{"formula": "NiPtV", "sg": "Imm2", "case": "uniaxial [100] strain of -1%", "xc": "PBE", "average DOS within approximately ±0.2 eV of the Fermi level [states/eV per atom]": 0.768, "avg. Fermi velocity v_F [10⁵ m/s]": 3.781, "energy relative to the unstrained structure [meV atom⁻¹]": 1.104, "uniaxial normal stress (compression negative) [GPa]": -3.137}
{"formula": "NiRuSi2", "sg": "P21", "case": "uniaxial [010] strain of +1%", "xc": "PBEsol", "energy relative to the unstrained structure [meV atom⁻¹]": 0.785, "uniaxial normal stress (compression negative) [GPa]": 2.190}
{"formula": "Al2ScYO6", "sg": "P-3m1", "xc": "SevenNet-0+D3(BJ) (machine-learned potential)", "G_VRH [GPa]": 86.68, "Hill-averaged Young's modulus [GPa]": 225.1, "stiffness matrix element C11 [GPa]": 264.4, "stiffness matrix element C12 [GPa]": 135.4, "stiffness matrix element C13 [GPa]": 144.6, "stiffness matrix element C33 [GPa]": 301.1}
{"formula": "V6O13", "sg": "C2/m", "case": "-1.5% biaxial strain in the (001) plane", "experiment": "V6O13 (C2/m): a = 11.922, b = 3.68, c = 10.138 Å (on the paper's own axes); unstrained V6O13 (monoclinic, C2/m): density = 3.9 g/cm³", "xc": "PBE", "cell parameter a [Å]": 11.76, "lattice parameter b [Å]": 3.625, "lattice parameter c [Å]": 10.43, "mass density [g/cc]": 3.902, "nearest-neighbor distance averaged over all atoms [Å]": 1.750, "shortest O–neighbor distance in the first coordination shell [Å]": 1.641}
{"formula": "NaSbOSe", "sg": "R3m", "xc": "PBEsol", "enthalpy of formation [eV/atom]": -0.91}
{"formula": "NbTaSc2O8", "sg": "P2", "xc": "revTPSS", "remark": "doubtful: it includes the strain energy of another functional's geometry", "enthalpy of formation [eV/atom]": -3.06}
{"formula": "CdZn2Te3", "sg": "Cmc21", "xc": "MACE-MPA-0 (machine-learned potential)", "lowest zone-centre optic mode frequency (negative when imaginary) [1/cm]": 36.96}
{"formula": "CsCl-type AgMg", "xc": "r2SCAN", "remark": "without LO-TO splitting", "highest phonon wavenumber at q = 0 (without LO–TO splitting) [1/cm]": 206}
{"formula": "Li8S3O", "sg": "Pm-3m", "case": "(001)-plane biaxial strain: +0.75%", "xc": "PBEsol", "hole conductivity effective mass (directional harmonic mean) [m_e]": 0.763, "energy relative to the unstrained structure [meV atom⁻¹]": 0.487, "avg. in-plane stress (+ = tension) [GPa]": 0.841}
{"formula": "InRuCe2O6", "sg": "P4/mmm", "xc": "LDA", "remark": "doubtful", "calculated band gap [eV]": 0.00}
{"formula": "In2Sb2SeTe5", "sg": "Cm", "xc": "r2SCAN+rVV10", "remark": "doubtful: it includes the strain energy of another functional's geometry", "enthalpy of formation [eV/atom]": -0.27}
{"formula": "Cd6SSe5", "sg": "P3m1", "case": "+1.12% shear, axes [0001] and [11-20]", "xc": "PBE+D4", "energy relative to the unstrained structure [meV atom⁻¹]": 0.130, "shear stress τ [GPa]": 0.129}
{"formula": "GaIn3S4", "sg": "Pm", "case": "at the lattice parameters of In3GaSe4", "xc": "HSE06@PBE", "calculated band gap [eV]": 1.20}
{"formula": "Ti2SiGe", "sg": "P2/m", "case": "uniaxial [100] strain of -3.6%", "xc": "r2SCAN", "V/N [Å^3/atom]": 14.9}
{"formula": "Mo6W", "sg": "Fmmm", "case": "(010)-plane biaxial strain: -2%", "xc": "PBEsol", "average DOS within approximately ±0.2 eV of the Fermi level [states/eV per atom]": 0.567, "energy relative to the unstrained structure [meV atom⁻¹]": 19.79, "avg. in-plane stress (+ = tension) [GPa]": -10.60}
{"formula": "Al2GaN3", "sg": "Pm", "case": "uniaxial [010] strain of +1%", "xc": "PET-MAD-S 1.6 (machine-learned potential)", "V/N [Å^3/atom]": 10.8}
{"formula": "WHfO5", "sg": "Pmm2", "case": "(001)-plane biaxial strain: -1%", "xc": "PBEsol", "V/N [Å^3/atom]": 13.8}
{"formula": "MoW2NbSe8", "sg": "P3m1", "xc": "GFN1-xTB (tight binding)", "V/N [Å^3/atom]": 18.8}
{"formula": "CrTlZn3O6", "sg": "R3m", "xc": "PBE+U", "enthalpy of formation [eV/atom]": -1.66}
{"formula": "MnTiSr2O6", "sg": "Fm-3m", "xc": "PBEsol", "remark": "not the ground state", "V/N [Å^3/atom]": 11.2}
{"formula": "LuYSi2O7", "sg": "C2", "xc": "HSE06@PBE", "calculated smallest valence-to-conduction band gap at the same k-point [eV]": 6.686}
{"formula": "Ti2WZrC4", "sg": "R-3m", "xc": "WC", "average DOS within approximately ±0.2 eV of the Fermi level [states/eV per atom]": 0.279}
{"formula": "InAg2", "sg": "P63/mmc", "xc": "r2SCAN", "V/N [Å^3/atom]": 19.1}
{"formula": "GeTiO3", "sg": "Pm-3m", "xc": "PBE0", "calculated smallest valence-to-conduction band gap at the same k-point [eV]": 3.865}